First-principles data

Measurements on CdTe (F-43m) find a volume of 34.01 Å³/atom (diffraction). At the GGA-PBEsol level, wurtzite CdTe (space group P6₃mc, #186) shows a volume per atom of 34 A^3/atom. According to GGA-PBE, InO₃Sc(001) surface (space group C2/m, #12) (13.1 Å film) has a calculated E_g^dir of 2.467 eV. According to GGA-PBE, InN₅Sc₂Y₂ (space group C2/m, #12) has a softest optical mode frequency at q = 0 (negative if unstable) of 112.0 cm^-1. According to GGA-PBEsol, ordered GaSb₀.₇₅P₀.₂₅ (space group P-43m, #215) has an average DOS within approximately ±0.4 eV of the Fermi level of 0.040 states/eV per atom, a G_H of 34.18 GPa, a Hill Young's modulus E_H of 85.62 GPa, an energy of mixing ΔE_mix (reference states: GaP and GaSb, both in space group F-43m) of 48.41 meV/atom, a ν_H of 0.253 and a hardness (Vickers, empirical estimate) of 5.161 GPa. According to GGA-PBE, a germanium-on-indium substitution in Al₂InN₄Sc (space group I-4, #82) (1 in 4) has a substitution energy of 1.2 eV. According to EAM (force field), L10 FeNi(110) surface (space group P4/mmm, #123) (5.2 Å film) has a surface energy γ of 1.9 J/m^2. According to GGA-PBE, LaNO₄(110) surface (space group I4₁/amd, #141) (10.0 Å film) has a calculated band gap of 3.1 eV. According to HSE06@PBE, AlAs₃GaIn (space group P6₃mc, #186) has a calculated band gap of 0.8 eV. At the r²SCAN level, BiFe₆Sn (space group P-6m2, #187) shows a magnetic moment of 2.0 μB per atom. At the GGA-PBEsol level, a neutral vacant sulfur site in cubic CdS (space group F-43m, #216) (32-atom cell) shows an avg. 1NN radial relaxation around the defect (+ outward, − inward) of -0.428 Å and a greatest distance moved by any host atom of 0.428 Å. At the GGA-PBE level, ordered W₀.₅Mo₀.₅ (space group Cmmm, #65) shows a ΔE_f of 0.0 eV per atom. According to optB88-vdW, a neutral hydrogen interstitial in wurtzite MgO (space group P6₃mc, #186) (48-atom cell, O-rich) (remark: doubtful: it includes the strain energy of another functional's geometry) has an E_f of 3.0 eV.